Compound  Symmetry  System  measured  Functional  Remark  Result
BaHfPb2O6  P4mm, tetragonal  -  -  GGA-PBEsol  -  calculated Eg^dir 1.270 eV
GaPbIO6  P312, trigonal  -  -  BLYP  -  calculated Eg^dir 1.792 eV
tetragonal zircon BiVO4  I41/amd  +0.8% biaxial strain in the (001) plane  -  HSE06 hybrid DFT  -  calculated Eg^dir 3.833 eV
Cd2Hg2ZnSe5  R3m, rhombohedral  -  -  HSE06 hybrid DFT  -  calculated Eg^dir 0.622 eV
CdHgZn2S4  P-42m, tetragonal  under +3.6% shear between [110] and [001]  -  GGA-PBEsol  -  calculated Eg^dir 0.877 eV
ordered Sn0.5Si0.5O2  Cmmm, orthorhombic  -  -  DD-r²SCANH  -  calculated Eg^dir 5.360 eV
2H-CuAlO2  P63/mmc  -  -  DD-RSH-CAM  -  calculated Eg^dir 5.076 eV
YScIn2N4  P-42m, tetragonal  -  -  RS-DDH  -  calculated Eg^dir 2.521 eV
Sr2NiO3  Immm, orthorhombic  -  -  HSE06 hybrid DFT  -  calculated Eg^dir 2.814 eV; largest local spin magnetic moment μ_spin 0.000 μ_B
ordered Ge2.5Si0.5N4  F-43m, cubic  +1.5% biaxial (111) strain at constant perpendicular cell length  -  rSCAN  -  calculated Eg^dir 2.286 eV
ZnS  P3m1, trigonal  -  ZnS (zincblende, F-43m): band gap = 3.54 eV (300 K, direct)  HSE06 hybrid DFT  -  calculated Eg^dir 3.303 eV
LuCoH6  R-3m  +0.75% biaxial strain in the (0001) plane  -  r2SCAN meta-GGA  -  calculated Eg^dir 2.426 eV
H2HgF4  C2/m  at 1.5 GPa  -  rVV10  doubtful: two programs disagree under rVV10  calculated Eg^dir 2.649 eV
ordered Cd0.25Zn0.75Se  P-4m2, tetragonal  -  Cd0.25Zn0.75Se (alloy, F-43m): band gap = 2.46 eV (film, 15 K, photoluminescence)  DFT-LDA  -  calculated Eg^dir 0.896 eV
MgCN2  P63/mmc, hexagonal  -2.4% strain applied along the [1-100] axis  -  B3LYP  -  calculated Eg^dir 5.691 eV
Cd5HgS5Se  P3m1, trigonal  -  -  GW (G₀W₀@r²SCAN)  -  calculated Eg^dir 1.007 eV
GeSiO4  Cmmm  +0.8% biaxial strain in the (010) plane  -  r2SCAN meta-GGA  -  calculated Eg^dir 3.764 eV
ordered In0.5Al0.5P  P-4m2, tetragonal  under an applied pressure of 2 GPa  In0.5Al0.5P (alloy, F-43m): smallest direct gap = 2.69 eV (film, 5 K)  DD-r²SCANH  -  calculated Eg^dir 2.315 eV
ordered Hf0.5Zr0.5O2  Pmn21, orthorhombic  -1.5% strain applied along the [100] axis  -  rev-vdW-DF2  -  calculated Eg^dir 2.960 eV
Zn2TiSnO6  R3, rhombohedral  -  -  evGW0@r²SCAN  -  calculated Eg^dir 5.125 eV
Ba2CaZn3O3S3  R3, rhombohedral  ε_biax = -4.5% in the (0001) plane  -  r²SCAN+D3(BJ)  -  calculated Eg^dir 3.368 eV
Al3PSb2  P3m1, trigonal  -  -  HSE06 hybrid DFT  -  calculated Eg^dir 0.998 eV
In2AlP2As  I-4m2, tetragonal  ε_biax = +0.8% in the (001) plane  -  HSE06 hybrid DFT  -  calculated Eg^dir 1.706 eV
K2ThPbSeS3  Pm, monoclinic  -  -  r²SCANh+SOC  -  calculated Eg^dir 2.862 eV
Rb4Pt2S2TeSe  Cm, monoclinic  -  -  revPBE0+SOC  -  calculated Eg^dir 3.154 eV
NaAg2GaCl6  R3, rhombohedral  -  -  GW (G₀W₀@r²SCAN)  -  calculated Eg^dir 4.386 eV
BeHgZn2S4  R3m  +1.5% uniaxial strain along [1-100], other dimensions held  -  DD-RSH-CAM  -  calculated Eg^dir 2.438 eV
Sr3LaY3O9  R3, rhombohedral  same cell size and shape as Ba3LaY3O9  -  HSE06 hybrid DFT  -  calculated Eg^dir 4.746 eV
CsScS2  P63/mmc, hexagonal  -  -  HSE06 hybrid DFT  -  calculated Eg^dir 3.569 eV
K2NaLiSSe  Pmm2, orthorhombic  +1% biaxial (100) strain at constant perpendicular cell length  -  r2SCAN meta-GGA  -  calculated Eg^dir 3.057 eV
MgCd3S4  P-43m  -2.4% biaxial strain in the (001) plane, other dimensions held  -  DD-PBE0  -  calculated Eg^dir 3.102 eV
ordered AlP0.25Sb0.75  Amm2, orthorhombic  -  -  HSE06 hybrid DFT  -  calculated Eg^dir 0.999 eV